First-principles data

InGaScAlO6 (Cm) (-1.2% biaxial strain in the (001) plane) was studied in PBE0, where its calculated Eg^dir equals 5.627 eV. GaInN2 (Cm, no. 8) (with the lattice vectors of ScInN2) was studied in PBEsol (remark: doubtful: the gap is so narrow that the bands may be crossed or inverted), where its calculated Eg^dir equals 0.258 eV. Measurements on In0.5Ga0.5N (alloy, wurtzite, P63mc) find a band gap of 1.75 eV (film, 295 K, optical absorption). Within GW (G₀W₀@PBE), Cs2PtC2 (P-3m1) is found to have a calculated Eg^dir of 1.762 eV. rock-salt CsH (Fm-3m) was studied in GW (G₀W₀@PBE), where its calculated Eg^dir equals 4.171 eV. In the lab, it shows a band gap of 4.4 eV (at zero pressure). BeCd2SSe2 (Imm2, no. 44) was studied in PBEsol, where its calculated Eg^dir equals 0.948 eV. Within PBE, Pb2HfZrO6 (P4/mmm) (at 6 GPa) is found to have a calculated Eg^dir of 2.404 eV. La2YAl3O9 (Cmmm, no. 65) (+2.4% (001) biaxial strain) was studied in PBEsol, where its calculated Eg^dir equals 3.117 eV. Within PBE0@PBE, an atomically thin sheet of WTe2 is found to have a calculated Eg^dir of 2.040 eV. SnGe3Te4 (Cm, no. 8) (-1.5% (001) biaxial strain) was studied in PBEsol (remark: doubtful: this method may have relaxed the cell to another structure than the given one), where its calculated Eg^dir equals 0.417 eV. CaZn2P2 (P-3m1, no. 164) (uniaxial strain ∥ [0001]: -3%, transverse dimensions constant) was studied in HSE06@PBE, where its calculated Eg^dir equals 1.679 eV. Within PBE, NaLiC2 (Imm2, no. 44) is found to have a calculated Eg^dir of 3.544 eV. Mo4S5Se3 (Pm, no. 6) (ordered Pm structure with 50% unlike-atom pairs) was studied in GW (G₀W₀@PBEsol), where its calculated Eg^dir equals 1.514 eV. In2PAs (P3m1, no. 156) (+2% (0001) biaxial strain) was studied in HSEsol, where its calculated Eg^dir equals 0.461 eV. Within HSE06, ScAlO3 (R32) is found to have a calculated Eg^dir of 6.366 eV. Within HSEsol, KAl4O6I (P6/mmm, no. 191) is found to have a calculated Eg^dir of 2.801 eV. Within optB88-vdW, Cd4SeTe3 (R3m) (+2% biaxial strain in the (10-10) plane) (remark: doubtful: the gap is so narrow that the bands may be crossed or inverted) is found to have a calculated Eg^dir of 0.076 eV. Within HSE06, NaLiS2 (P63/mmc, no. 194) ((0001) plane strained biaxially by +2.25%, remaining dimensions unchanged) is found to have a calculated Eg^dir of 2.123 eV. ZrGeO4 (I-4m2, no. 119) (+3% (110) biaxial strain) was studied in MS2, where its calculated Eg^dir equals 3.204 eV. MgCl2 (P42/mnm) (+2% biaxial strain in the (001) plane) was studied in HSE06@PBE, where its calculated Eg^dir equals 5.894 eV. In the lab, unstrained MgCl2 (R-3m) shows a band gap of 9.2 eV. AlSc4N5 (I4/m) (+1.5% uniaxial strain along [001]) was studied in GLLB-SC, where its calculated Eg^dir equals 2.488 eV. Within HSE06@PBE, a sheet of Ga4Te2SeS (+2.4% biaxial strain in its plane) is found to have a calculated Eg^dir of 2.127 eV. Within PBE, Sr2BiTaO6 (I4/m) is found to have a calculated Eg^dir of 2.591 eV. Cs2SnCdI6 (P4/m, no. 83) (-0.75% (100) biaxial strain) was studied in AM05, where its calculated Eg^dir equals 1.475 eV. Within PBE, delafossite AgAlO2 (R-3m, no. 166) is found to have a calculated Eg^dir of 2.928 eV.